Computed values

We ran r2SCAN meta-GGA on GaPSe2S2 [P21/c] and found that its bulk modulus is 11 GPa.
We ran r2SCAN meta-GGA on YGe2 [Cmmm] and found that its bulk modulus is 76 GPa.
We ran r2SCAN meta-GGA on C40 TaSi2 [P6422] and found that its bulk modulus is 196 GPa. In the lab, it shows a bulk modulus of 192.5 GPa (295 K, resonant ultrasound spectroscopy).
We ran r²SCAN+rVV10 on MgZn3O4 [Pmn21] and found that its bulk modulus is 146 GPa.
We ran r²SCAN+rVV10 on ordered Hg0.25Zn0.75Te [P-43m] and found that its bulk modulus is 50 GPa.
When Li2AgAl [F-43m] is calculated with r2SCAN meta-GGA, the bulk modulus is 54 GPa.
When Heusler AgAuZn2 is calculated with r2SCAN meta-GGA, the bulk modulus is 124 GPa.
When Ba3LaTl4 [P4/mmm] is calculated with r2SCAN meta-GGA, the bulk modulus is 30 GPa.
We ran r²SCAN+U on A-site-ordered perovskite YCu3Mn4O12 [Im-3] and found that its bulk modulus is 222 GPa.
When Pd3Sn2As [Cmc21] is calculated with r2SCAN meta-GGA, the bulk modulus is 116 GPa.
When YZrSn [P4/nmm] is calculated with r2SCAN meta-GGA, the bulk modulus is 78 GPa.
We ran r2SCAN meta-GGA on RbCaSb [P4/nmm] and found that its bulk modulus is 19 GPa.